Computed values

Task: estimate the MACE-MPA-0 (machine-learned potential) result for BaCaSn2O6 (space group P4/mmm).
Answer: G_VRH 80.13 GPa, Hill-averaged Young's modulus 202.3 GPa, c11 262.8 GPa, c12 87.45 GPa, c13 77.54 GPa and c33 266.6 GPa

Task: estimate the PET-OMat-S (machine-learned potential) result for CdSnO2Se (space group P4/mmm).
Answer: G_VRH 41.43 GPa, Hill-averaged Young's modulus 106.1 GPa, c11 263.6 GPa, c12 65.21 GPa, c13 26.80 GPa and c33 83.56 GPa

Task: estimate the DFT-PBEsol result for LiAgPbN2 (space group P-4m2).
Answer: G_VRH 34.84 GPa, Hill-averaged Young's modulus 91.94 GPa, c11 142.2 GPa, c12 86.50 GPa, c13 54.21 GPa and c33 108.8 GPa

Q: What does DFT-PBE give for Sc2GaN3 (space group I4/mmm) (at the lattice parameters of Sc2InN3)?
A: The G_VRH is 98.24 GPa, the Hill-averaged Young's modulus is 234.0 GPa, the c11 is 307.6 GPa, the c12 is -5.83 GPa and the c13 is 91.27 GPa.

Task: estimate the DFT (LDA) result for PbSnSSe (space group Pmm2) (remark: doubtful).
Answer: G_VRH 26.02 GPa, Hill-averaged Young's modulus 66.99 GPa, Hill-averaged Poisson ratio 0.287, polycrystalline P-wave velocity 3.498 km s⁻¹, transverse elastic wave velocity in the polycrystal 1.911 km s⁻¹ and Debye temperature Θ_D from the average sound velocity 215.7 K

Q: What does PET-OMat-S (machine-learned potential) give for CsYHf2O6 (space group P4/mmm)?
A: The G_VRH is 83.59 GPa, the Hill-averaged Young's modulus is 213.7 GPa, the c11 is 290.0 GPa, the c12 is 92.14 GPa, the c13 is 82.37 GPa and the c33 is 355.9 GPa.

Task: estimate the PBE+D3(BJ) result for InTe (space group P63/mmc).
Answer: G_VRH 12.74 GPa, Hill-averaged Young's modulus 32.24 GPa, c11 49.73 GPa, c12 16.11 GPa and c13 10.78 GPa

Q: What does EAM (force field) give for nickel?
A: The G_VRH is 85.49 GPa, the Hill-averaged Young's modulus is 221.3 GPa, the c11 is 244.5 GPa, the c12 is 147.2 GPa and the c44 is 124.7 GPa.
Experiment gives it a shear modulus of 75.8 GPa (fcc), a Young's modulus of 214 GPa (fcc), a C11 of 250 GPa (298 K), a C12 of 147 GPa (fcc, single crystal) and a C44 of 124.7 GPa (fcc).

Task: estimate the CHGNet 0.3.0 (machine-learned potential) result for B2 cobalt monosilicide (remark: doubtful: the cell is unstable against strain in DFT).
Answer: G_VRH 68.00 GPa, Hill-averaged Young's modulus 192.6 GPa, c11 483.8 GPa, c12 330.5 GPa, c44 62.78 GPa and Hill-averaged Poisson ratio 0.416

Task: estimate the PET-OMat-S (machine-learned potential) result for Pt2PdCoSi4 (space group Pm).
Answer: G_VRH 72.54 GPa and Hill-averaged Young's modulus 190.6 GPa

Q: What does PET-OMat-S (machine-learned potential) give for Ni3Cu3Sn2 (space group Pmm2)?
A: The G_VRH is 43.36 GPa, the Hill-averaged Young's modulus is 117.7 GPa, the Hill-averaged Poisson ratio is 0.357, the polycrystalline P-wave velocity is 4.591 km s⁻¹, the transverse elastic wave velocity in the polycrystal is 2.167 km s⁻¹ and the Debye temperature Θ_D from the average sound velocity is 304.3 K.

Task: estimate the PET-OMat-S (machine-learned potential) result for InGa2Al2Sb5 (space group R3m).
Answer: G_VRH 24.56 GPa, Hill-averaged Young's modulus 61.85 GPa, c11 78.52 GPa, c12 26.40 GPa, c13 21.83 GPa and c33 87.94 GPa

Q: What does MACE-MPA-0 (machine-learned potential) give for Fe3Ni (space group Pm-3m) (at the lattice parameters of Fe3Pt)?
A: The G_VRH is 23.87 GPa, the Hill-averaged Young's modulus is 66.56 GPa, the c11 is 109.0 GPa, the c12 is 102.8 GPa, the c44 is 65.46 GPa and the Hill-averaged Poisson ratio is 0.394.

Task: estimate the MACE-MPA-0 (machine-learned potential) result for Zr2Ta3C5 (space group C2/m).
Answer: G_VRH 216.6 GPa and Hill-averaged Young's modulus 534.8 GPa

Q: What does PET-OMat-S+D3(BJ) (machine-learned potential) give for Ag3SbSe3 (space group R3c)?
A: The G_VRH is 10.89 GPa, the Hill-averaged Young's modulus is 29.01 GPa, the c11 is 49.25 GPa, the c12 is 28.10 GPa, the c13 is 15.68 GPa and the c33 is 45.11 GPa.

Task: estimate the SevenNet-l3i5 (machine-learned potential) result for Ta2As3 (space group C2/m).
Answer: G_VRH 42.97 GPa, Hill-averaged Young's modulus 113.2 GPa, Hill-averaged Poisson ratio 0.317, polycrystalline P-wave velocity 3.963 km s⁻¹, transverse elastic wave velocity in the polycrystal 2.053 km s⁻¹ and Debye temperature Θ_D from the average sound velocity 255.9 K

Task: estimate the PET-MAD-S 1.6 (machine-learned potential) result for Ga3AlP2Sb2 (space group P3m1).
Answer: G_VRH 36.72 GPa, Hill-averaged Young's modulus 92.21 GPa, c11 113.0 GPa, c12 41.09 GPa, c13 29.62 GPa and c33 140.1 GPa

Q: What does SevenNet-l3i5 (machine-learned potential) give for NiCuAl4 (space group P4/mmm)?
A: The G_VRH is 40.78 GPa, the Hill-averaged Young's modulus is 108.9 GPa, the c11 is 199.1 GPa, the c12 is 61.31 GPa, the c13 is 84.70 GPa and the c33 is 137.6 GPa.

Task: estimate the PET-OMat-S (machine-learned potential) result for RhCo (space group Pm).
Answer: G_VRH 107.3 GPa, Hill-averaged Young's modulus 261.3 GPa, Hill-averaged Poisson ratio 0.217, polycrystalline P-wave velocity 5.299 km s⁻¹, transverse elastic wave velocity in the polycrystal 3.185 km s⁻¹ and Debye temperature Θ_D from the average sound velocity 449.6 K

Task: estimate the non-SCC DFTB (tight binding) result for 2H-SiC (space group P63mc) (started as wurtzite).
Answer: G_VRH 186.9 GPa, Hill-averaged Young's modulus 424.9 GPa, c11 464.8 GPa, c12 83.09 GPa, c13 37.84 GPa and c33 506.2 GPa
When SiC (phase not stated) is measured, the shear modulus is 190 GPa (ceramic) and the Young's modulus is 480 GPa (fibre).

Task: estimate the rigid-ion Morse (force field) result for Sr3ZrTiO7 (space group I4mm).
Answer: G_VRH 71.74 GPa, Hill-averaged Young's modulus 182.9 GPa, c11 279.3 GPa, c12 64.20 GPa, c13 73.54 GPa and c33 238.8 GPa

Q: What does MACE-MPA-0 (machine-learned potential) give for yttrium monoaluminate (space group R32)?
A: The G_VRH is 75.19 GPa, the Hill-averaged Young's modulus is 197.1 GPa, the c11 is 305.6 GPa, the c12 is 140.6 GPa, the c13 is 114.1 GPa and the c33 is 234.0 GPa.

Q: What does MACE-MPA-0 (machine-learned potential) give for TiCoCu2 (space group Pmmm)?
A: The G_VRH is 35.31 GPa, the Hill-averaged Young's modulus is 97.32 GPa, the Hill-averaged Poisson ratio is 0.378, the polycrystalline P-wave velocity is 4.862 km s⁻¹, the transverse elastic wave velocity in the polycrystal is 2.154 km s⁻¹ and the Debye temperature Θ_D from the average sound velocity is 309.7 K.

Task: estimate the MACE-MPA-0 (machine-learned potential) result for HfNbO4 (space group Pmn2_1).
Answer: G_VRH 15.81 GPa, Hill-averaged Young's modulus 44.73 GPa, Hill-averaged Poisson ratio 0.415, polycrystalline P-wave velocity 4.902 km s⁻¹, transverse elastic wave velocity in the polycrystal 1.871 km s⁻¹ and Debye temperature Θ_D from the average sound velocity 230.7 K

Q: What does PET-OMat-S (machine-learned potential) give for SnSi7 (space group Amm2) (at the lattice parameters of GeSi7)?
A: The G_VRH is 49.56 GPa, the Hill-averaged Young's modulus is 127.4 GPa, the Hill-averaged Poisson ratio is 0.285, the polycrystalline P-wave velocity is 7.236 km s⁻¹, the transverse elastic wave velocity in the polycrystal is 3.966 km s⁻¹ and the Debye temperature Θ_D from the average sound velocity is 478.9 K.

Q: What does rev-vdW-DF2 give for wurtzite InN (space group P63mc)?
A: The G_VRH is 50.55 GPa, the Hill-averaged Young's modulus is 133.5 GPa, the c11 is 197.4 GPa, the c12 is 97.27 GPa, the c13 is 78.34 GPa and the c33 is 211.1 GPa.
In experiments on InN (P63mc), the C12 is 104 GPa (wurtzite, 300 K). In experiments on InN (P63mc), the C11 is 225 GPa (film, grazing-incidence inelastic x-ray scattering), the C13 is 108 GPa (film, grazing-incidence inelastic x-ray scattering) and the C33 is 265 GPa (film, grazing-incidence inelastic x-ray scattering).

Q: What does DFT-PBEsol give for LiBaF3 (space group Pm-3m)?
A: The G_VRH is 47.75 GPa, the Hill-averaged Young's modulus is 119.4 GPa, the c11 is 140.9 GPa, the c12 is 49.08 GPa and the c44 is 49.02 GPa.
In the lab, it shows a shear modulus of 45.78 GPa (cubic, 293 K, Hill average of single-crystal elastic constants, ultrasonic pulse), a C11 of 130 GPa, a C12 of 46.5 GPa and a C44 of 48.7 GPa.

Q: What does PET-OMAD-S (machine-learned potential) give for wurtzite lithium bromide?
A: The G_VRH is 5.38 GPa, the Hill-averaged Young's modulus is 14.82 GPa, the c11 is 27.48 GPa, the c12 is 16.60 GPa, the c13 is 17.00 GPa and the c33 is 26.65 GPa.
Experiment gives LiBr (NaCl structure, Fm-3m) a Young's modulus of 37.67 GPa (polycrystal, 298 K, Voigt-Reuss-Hill average of single-crystal constants, from single-crystal elastic constants). Experiment gives LiBr (rock salt, Fm-3m) a shear modulus of 14.7 GPa (300 K, Hill average of single-crystal elastic constants, ultrasonic pulse).

Q: What does MACE-MPA-0 (machine-learned potential) give for SrPb3 (space group Pm-3m)?
A: The G_VRH is 16.30 GPa, the Hill-averaged Young's modulus is 41.62 GPa, the c11 is 46.97 GPa, the c12 is 23.15 GPa, the c44 is 20.11 GPa and the Hill-averaged Poisson ratio is 0.277.

Q: What does PET-MAD-S 1.6 (machine-learned potential) give for Ga3AlSb4 (space group P-4m2)?
A: The G_VRH is 27.53 GPa, the Hill-averaged Young's modulus is 69.63 GPa, the c11 is 91.44 GPa, the c12 is 19.14 GPa, the c13 is 37.22 GPa and the c33 is 74.01 GPa.

Q: What does SevenNet-0 (machine-learned potential) give for Cs2FCl (space group P4/mbm)?
A: The G_VRH is 3.82 GPa, the Hill-averaged Young's modulus is 10.34 GPa, the c11 is 22.00 GPa, the c12 is 5.65 GPa, the c13 is 4.21 GPa and the c33 is 35.01 GPa.

Task: estimate the PET-MAD-S 1.6+D3(BJ) (machine-learned potential) result for In5Ga3Se6S2 (space group P3m1).
Answer: G_VRH 17.39 GPa, Hill-averaged Young's modulus 44.09 GPa, c11 81.15 GPa, c12 26.20 GPa, c13 11.46 GPa and c33 42.98 GPa